Compound & Symmetry & System & Method & Result & lab value \\
\hline
ordered Sc0.75In0.25N & R-3m & +2.4% strain along [0001], no Poisson relaxation & DFT-PBEsol & calculated energy band gap 0.50 eV & - \\
PdSe & P4_2/m & under uniaxial strain of -1% in the [100] direction & DFT-PBEsol & volume per atom 19.5 Å³/atom & unstrained PdSe (P42/mbc): volume 19.50 Å³/atom (153 K, diffraction) \\
In2PAs & R3m & -1.2% biaxial strain in the (0001) plane & GFN1-xTB (tight binding) & elastic strain energy 2.479 meV per atom; mean in-plane stress σ∥ (positive = tensile) -1.223 GPa & - \\
W6Ag & Fmmm & biaxially strained by -0.8% in the (100) plane & DFT-PBEsol & DOS within ~0.2 eV of EF 0.509 states/eV per atom; mean in-plane stress σ∥ (positive = tensile) -3.213 GPa & - \\
AgNi & P4/mmm & +2.4% uniaxial strain along [001] & CHGNet 0.3.0 (machine-learned potential) & elastic strain energy 2.655 meV per atom; uniaxial stress (+ tensile, − compressive) 2.408 GPa & - \\
Ta2SiC & P4/mmm & - & DFT-PBEsol & calculated energy band gap 0.00 eV & - \\
ordered TaMoGe1.5Si2.5 & Amm2 & in the V2Mo2Ge3Si5 lattice & DFT (r2SCAN) & DOS within ~0.4 eV of EF 0.250 states/eV per atom & - \\
GeSc2Se2Te2 & Imm2 & - & DFT (r2SCAN) & calculated lowest direct band-gap energy E_dir 0.691 eV & - \\